Relaxed structures from a DFT study of Ti on Si's site in Si (Fd-3m)

They can include metastable forms and reference structures, such as a clean host or a free molecule. Learned potentials proposed many of the starting structures, and made any amorphous part.

A periodic cell (Si53Ti, charge -1, atomic moments summing to 0.7 μB), relaxed in r2SCAN with forces of up to 0.23 eV/Å left:
54
Lattice="8.1665 -8.1665 0 8.1665 0 8.1665 0 -8.1665 8.1665" pbc="T T T"
Si 4.731 -3.415 2.011
Si 7.35 -5.989 2.13
Si 2.105 -0.801 2.115
Si 8.852 -10.268 3.43
Si 6.103 -7.498 3.412
Si 3.391 -4.79 3.404
Si 7.485 -8.871 4.749
Si 10.192 -6.142 4.739
Si 4.739 -6.171 4.768
Si 2.011 -3.451 4.776
Si 7.489 -3.409 4.757
Si 4.745 -0.684 4.756
Si 8.843 -12.969 6.119
Si 6.109 -10.221 6.113
Si 11.563 -10.246 6.115
Si 3.374 -7.498 6.116
Si 8.838 -7.501 6.115
Si 6.105 -4.778 6.109
Si 2.008 -6.175 7.442
Si 7.431 -0.74 7.364
Si 7.476 -11.591 7.456
Si 4.738 -8.861 7.466
Si 10.203 -8.871 7.463
Si 7.468 -6.14 7.466
Si 12.921 -6.143 7.456
Si 4.745 -3.435 7.492
Si 10.19 -3.413 7.454
Si 11.528 -12.974 8.801
Si 6.083 -12.919 8.822
Si 3.384 -10.235 8.827
Si 8.835 -10.23 8.828
Si 14.291 -10.226 8.799
Si 6.108 -7.508 8.834
Si 11.564 -7.503 8.827
Si 8.838 -4.78 8.827
Ti 8.744 -15.703 8.996
Si 10.202 -11.592 10.18
Si 7.47 -8.874 10.19
Si 12.943 -8.86 10.174
Si 4.728 -6.15 10.178
Si 10.201 -6.141 10.187
Si 7.478 -3.415 10.184
Si 14.276 -12.959 11.534
Si 11.565 -10.218 11.536
Si 8.834 -7.506 11.548
Si 11.561 -15.684 11.568
Si 8.831 -12.916 11.579
Si 6.1 -10.227 11.562
Si 12.926 -11.584 12.896
Si 10.204 -8.867 12.901
Si 7.469 -6.141 12.904
Si 14.269 -15.678 14.257
Si 11.557 -12.945 14.267
Si 8.829 -10.225 14.255

A periodic cell (Si127Ti, charge -1, atomic moments summing to 0.6 μB), relaxed in r2SCAN:
128
Lattice="10.8887 -10.8887 0 10.8887 0 10.8887 0 -10.8887 10.8887" pbc="T T T"
Si 7.476 -6.109 2.038
Si 4.772 -3.418 2.037
Si 10.137 -8.745 2.121
Si 2.118 -0.776 2.127
Si 11.579 -12.967 3.433
Si 8.845 -10.208 3.413
Si 6.131 -7.49 3.405
Si 3.404 -4.771 3.409
Si 10.216 -11.572 4.758
Si 7.484 -8.861 4.769
Si 12.924 -8.845 4.76
Si 4.766 -6.132 4.766
Si 10.214 -6.101 4.782
Si 2.036 -3.431 4.784
Si 7.483 -3.398 4.766
Si 4.766 -0.669 4.772
Si 11.569 -15.663 6.136
Si 8.851 -12.928 6.124
Si 14.29 -12.934 6.125
Si 6.126 -10.208 6.129
Si 11.569 -10.209 6.125
Si 3.402 -7.489 6.133
Si 8.847 -7.486 6.124
Si 6.124 -4.766 6.128
Si 10.207 -14.293 7.485
Si 7.486 -11.572 7.486
Si 12.931 -11.57 7.483
Si 4.767 -8.859 7.483
Si 10.208 -8.848 7.483
Si 15.652 -8.845 7.488
Si 2.035 -6.121 7.484
Si 7.483 -6.13 7.487
Si 12.933 -6.126 7.486
Si 4.765 -3.403 7.488
Si 10.213 -3.414 7.48
Si 7.479 -0.672 7.481
Si 11.579 -18.359 8.843
Si 11.57 -12.931 8.848
Si 3.409 -10.205 8.844
Si 8.846 -10.208 8.848
Si 14.292 -10.211 8.849
Si 11.569 -7.488 8.848
Si 8.845 -4.767 8.849
Si 8.848 -15.652 8.851
Si 14.291 -15.654 8.851
Si 6.121 -12.927 8.854
Si 17.018 -12.932 8.852
Si 6.118 -7.489 8.853
Si 10.137 -0.751 10.137
Si 10.21 -17.011 10.206
Si 7.484 -14.291 10.207
Si 12.929 -14.292 10.209
Si 4.756 -11.569 10.212
Si 10.208 -11.569 10.207
Si 15.656 -11.569 10.209
Si 7.483 -8.851 10.209
Si 2.094 -8.794 10.156
Si 12.931 -8.849 10.206
Si 18.381 -8.848 10.212
Si 4.769 -6.117 10.218
Si 10.208 -6.127 10.208
Si 15.653 -6.126 10.207
Si 7.474 -3.421 10.216
Si 12.928 -3.407 10.207
Ti 11.555 -21.114 11.619
Si 14.299 -18.357 11.557
Si 8.829 -18.348 11.574
Si 6.124 -15.653 11.573
Si 11.566 -15.65 11.574
Si 17.011 -15.657 11.571
Si 3.418 -12.956 11.575
Si 19.721 -12.959 11.555
Si 8.846 -12.929 11.572
Si 14.292 -12.929 11.571
Si 6.12 -10.211 11.573
Si 11.569 -10.209 11.572
Si 17.019 -10.209 11.573
Si 8.847 -7.49 11.57
Si 14.293 -7.489 11.572
Si 11.57 -4.769 11.573
Si 12.931 -17.011 12.929
Si 10.206 -14.288 12.933
Si 15.655 -14.289 12.931
Si 7.484 -11.571 12.932
Si 12.932 -11.57 12.933
Si 18.387 -11.572 12.922
Si 4.753 -8.847 12.922
Si 10.207 -8.849 12.933
Si 15.655 -8.849 12.931
Si 7.485 -6.13 12.931
Si 12.931 -6.129 12.932
Si 10.209 -3.406 12.928
Si 14.297 -21.096 14.305
Si 17.008 -18.382 14.29
Si 11.563 -18.34 14.321
Si 14.29 -15.651 14.292
Si 19.738 -15.656 14.292
Si 8.845 -15.647 14.298
Si 6.118 -12.929 14.295
Si 11.569 -12.93 14.297
Si 17.02 -12.926 14.289
Si 8.846 -10.211 14.297
Si 14.293 -10.208 14.296
Si 11.571 -7.49 14.297
Si 15.652 -17.014 15.65
Si 12.933 -14.29 15.655
Si 18.377 -14.291 15.65
Si 10.208 -11.57 15.658
Si 15.655 -11.572 15.654
Si 12.93 -8.851 15.658
Si 7.484 -8.847 15.654
Si 10.207 -6.129 15.655
Si 17.01 -21.098 17.018
Si 14.289 -18.378 17.013
Si 19.738 -18.381 17.02
Si 17.014 -15.653 17.015
Si 11.57 -15.648 17.023
Si 8.846 -12.931 17.022
Si 14.289 -12.927 17.02
Si 11.568 -10.21 17.024
Si 18.376 -17.014 18.375
Si 15.652 -14.291 18.375
Si 12.927 -11.571 18.384
Si 10.212 -8.846 18.384
Si 19.723 -21.1 19.728
Si 17.017 -18.377 19.742
Si 14.291 -15.653 19.74
Si 11.56 -12.953 19.726

A periodic cell (Si53Ti, charge -1, net moment 1 μB), relaxed in HSE06:
54
Lattice="8.1665 -8.1665 0 8.1665 0 8.1665 0 -8.1665 8.1665" pbc="T T T"
Si 4.764 -3.401 2.015
Si 7.38 -5.996 2.13
Si 2.157 -0.799 2.135
Si 8.86 -10.235 3.436
Si 6.112 -7.471 3.427
Si 3.408 -4.761 3.408
Si 7.486 -8.848 4.753
Si 4.746 -6.145 4.772
Si 10.216 -6.115 4.755
Si 2.023 -3.429 4.777
Si 7.505 -3.382 4.772
Si 4.777 -0.659 4.768
Si 8.861 -12.945 6.127
Si 6.124 -10.206 6.123
Si 11.576 -10.218 6.111
Si 3.39 -7.471 6.122
Si 8.85 -7.483 6.113
Si 6.116 -4.756 6.111
Si 2.027 -6.141 7.445
Si 7.476 -0.686 7.408
Si 7.497 -11.571 7.464
Si 4.759 -8.833 7.465
Si 10.215 -8.849 7.466
Si 7.482 -6.119 7.466
Si 12.938 -6.132 7.468
Si 4.762 -3.404 7.494
Si 10.201 -3.396 7.468
Si 6.109 -12.909 8.824
Si 11.547 -12.948 8.801
Si 3.421 -10.222 8.825
Si 8.849 -10.207 8.841
Si 14.308 -10.195 8.803
Si 6.125 -7.484 8.843
Si 11.571 -7.484 8.842
Si 8.848 -4.763 8.84
Ti 8.82 -15.682 9.033
Si 10.211 -11.58 10.189
Si 7.486 -8.847 10.203
Si 12.956 -8.838 10.187
Si 4.746 -6.123 10.187
Si 10.211 -6.121 10.204
Si 7.494 -3.384 10.19
Si 14.295 -12.931 11.544
Si 11.573 -10.2 11.544
Si 11.587 -15.657 11.591
Si 8.844 -12.901 11.596
Si 6.121 -10.209 11.573
Si 8.848 -7.484 11.57
Si 12.935 -11.564 12.905
Si 10.218 -8.848 12.917
Si 7.485 -6.114 12.917
Si 14.296 -15.656 14.276
Si 11.578 -12.922 14.29
Si 8.843 -10.201 14.28

A periodic cell (Si53Ti, charge -2, net moment 2 μB), relaxed in HSE06:
54
Lattice="8.1665 -8.1665 0 8.1665 0 8.1665 0 -8.1665 8.1665" pbc="T T T"
Si 4.764 -3.403 2.004
Si 7.432 -6.071 2.113
Si 2.1 -0.738 2.115
Si 8.865 -10.216 3.421
Si 6.117 -7.466 3.42
Si 3.409 -4.755 3.411
Si 7.489 -8.843 4.75
Si 4.753 -6.148 4.763
Si 10.209 -6.124 4.75
Si 2.017 -3.413 4.765
Si 7.513 -3.394 4.76
Si 4.772 -0.654 4.759
Si 8.869 -12.931 6.125
Si 6.127 -10.204 6.129
Si 11.579 -10.216 6.114
Si 3.402 -7.463 6.124
Si 8.848 -7.484 6.125
Si 6.116 -4.754 6.113
Si 2.075 -6.092 7.426
Si 7.451 -0.713 7.415
Si 7.486 -11.584 7.475
Si 10.216 -8.852 7.476
Si 4.747 -8.846 7.475
Si 7.48 -6.116 7.476
Si 12.949 -6.123 7.475
Si 4.765 -3.401 7.495
Si 10.211 -3.386 7.474
Si 11.566 -12.932 8.805
Si 8.846 -10.216 8.845
Si 14.296 -10.203 8.805
Si 6.116 -7.487 8.845
Si 11.578 -7.482 8.845
Si 8.85 -4.753 8.845
Ti 8.843 -15.662 8.91
Si 6.127 -12.932 8.866
Si 3.401 -10.207 8.865
Si 10.209 -11.588 10.194
Si 7.481 -8.851 10.204
Si 12.955 -8.841 10.193
Si 4.743 -6.124 10.193
Si 10.214 -6.118 10.205
Si 7.49 -3.378 10.194
Si 14.297 -12.933 11.55
Si 11.567 -10.2 11.55
Si 11.576 -15.666 11.583
Si 8.834 -12.924 11.583
Si 6.118 -10.216 11.576
Si 8.847 -7.485 11.573
Si 12.933 -11.566 12.911
Si 10.214 -8.848 12.93
Si 7.483 -6.118 12.93
Si 14.29 -15.671 14.285
Si 11.571 -12.93 14.294
Si 8.829 -10.209 14.286

A periodic cell (Si53Ti, charge -1, net moment 1 μB), relaxed in DD-RSH-CAM:
54
Lattice="8.1665 -8.1665 0 8.1665 0 8.1665 0 -8.1665 8.1665" pbc="T T T"
Si 4.763 -3.401 2.017
Si 7.382 -5.968 2.14
Si 2.16 -0.817 2.148
Si 8.854 -10.249 3.437
Si 6.121 -7.477 3.413
Si 3.409 -4.763 3.409
Si 7.491 -8.849 4.749
Si 4.752 -6.151 4.766
Si 10.212 -6.115 4.754
Si 2.024 -3.432 4.778
Si 7.504 -3.379 4.774
Si 4.774 -0.656 4.766
Si 8.865 -12.945 6.13
Si 6.124 -10.204 6.12
Si 11.574 -10.216 6.109
Si 3.389 -7.47 6.127
Si 8.85 -7.483 6.115
Si 6.117 -4.758 6.109
Si 7.471 -0.692 7.418
Si 7.498 -11.568 7.46
Si 4.76 -8.835 7.465
Si 10.215 -8.85 7.466
Si 2.025 -6.139 7.456
Si 7.482 -6.119 7.466
Si 12.937 -6.131 7.469
Si 4.759 -3.408 7.485
Si 10.201 -3.397 7.465
Si 6.106 -12.901 8.822
Si 11.548 -12.942 8.792
Si 3.424 -10.228 8.825
Si 8.848 -10.206 8.841
Si 14.303 -10.208 8.792
Si 6.124 -7.484 8.844
Si 11.571 -7.485 8.843
Si 8.849 -4.763 8.84
Ti 8.815 -15.687 9.05
Si 10.218 -11.575 10.184
Si 7.486 -8.846 10.204
Si 12.959 -8.845 10.178
Si 4.744 -6.117 10.18
Si 10.211 -6.121 10.204
Si 7.487 -3.39 10.185
Si 14.294 -12.934 11.546
Si 11.575 -10.196 11.545
Si 11.584 -15.649 11.585
Si 8.853 -12.885 11.602
Si 6.12 -10.207 11.574
Si 8.848 -7.484 11.573
Si 12.935 -11.564 12.903
Si 10.216 -8.848 12.92
Si 7.487 -6.114 12.921
Si 14.297 -15.655 14.282
Si 11.577 -12.923 14.288
Si 8.839 -10.2 14.284

A periodic cell (Si53Ti, charge -2, net moment 2 μB), relaxed in DD-RSH-CAM:
54
Lattice="8.1665 -8.1665 0 8.1665 0 8.1665 0 -8.1665 8.1665" pbc="T T T"
Si 4.764 -3.403 2.014
Si 7.403 -6.038 2.141
Si 2.131 -0.768 2.144
Si 8.854 -10.228 3.437
Si 6.105 -7.476 3.436
Si 3.402 -4.762 3.407
Si 7.492 -8.839 4.757
Si 4.748 -6.137 4.762
Si 10.206 -6.127 4.759
Si 2.028 -3.417 4.764
Si 7.502 -3.391 4.759
Si 4.775 -0.665 4.758
Si 8.86 -12.928 6.116
Si 6.125 -10.207 6.127
Si 11.577 -10.214 6.12
Si 3.405 -7.471 6.116
Si 8.848 -7.484 6.137
Si 6.117 -4.755 6.119
Si 2.065 -6.101 7.408
Si 7.455 -0.71 7.384
Si 7.495 -11.573 7.469
Si 10.215 -8.851 7.474
Si 4.758 -8.836 7.469
Si 7.481 -6.116 7.475
Si 12.936 -6.131 7.47
Si 4.765 -3.401 7.49
Si 10.202 -3.398 7.469
Si 6.118 -12.923 8.843
Si 11.562 -12.936 8.807
Si 3.411 -10.216 8.842
Si 8.85 -10.21 8.849
Si 14.301 -10.197 8.809
Si 6.122 -7.483 8.849
Si 11.572 -7.486 8.85
Si 8.846 -4.759 8.85
Ti 8.835 -15.67 8.954
Si 10.211 -11.583 10.189
Si 7.486 -8.846 10.199
Si 12.95 -8.84 10.189
Si 4.748 -6.123 10.188
Si 10.21 -6.123 10.2
Si 7.49 -3.383 10.19
Si 11.589 -15.654 11.599
Si 8.847 -12.91 11.599
Si 14.292 -12.928 11.551
Si 6.125 -10.209 11.572
Si 11.572 -10.205 11.551
Si 8.847 -7.485 11.572
Si 12.933 -11.566 12.907
Si 10.216 -8.847 12.915
Si 7.484 -6.117 12.915
Si 14.284 -15.657 14.274
Si 11.573 -12.927 14.293
Si 8.843 -10.215 14.274
